Computed values

- HgTi (space group #123): DFT-r2SCAN volume 18.6 Å³ per atom; vs observed: volume = 18.29 Å³/atom (diffraction)
- Th2AlH4 (space group I4/mcm): DFT-r2SCAN volume 13.6 Å³ per atom
- LaNbO6Te (space group #2): DFT-HSE06 volume 14.5 Å³ per atom; vs observed: volume = 14.45 Å³/atom (diffraction)
- Cu3In4N5Sr8 (space group #71): DFT-r2SCAN volume 22.4 Å³ per atom; vs observed: volume = 22.43 Å³/atom (diffraction)
- Al4BaNi (space group #51): DFT-r2SCAN volume 20.7 Å³ per atom
- Zr9Mo4O3 (space group P63/mmc): DFT-HSE06 volume 17.0 Å³ per atom
- Cu2GeS2Te2Zn (space group #5): r2SCAN+rVV10 volume 22.2 Å³ per atom
- Cu3NaTe2 (space group #166): DFT-r2SCAN volume 20.6 Å³ per atom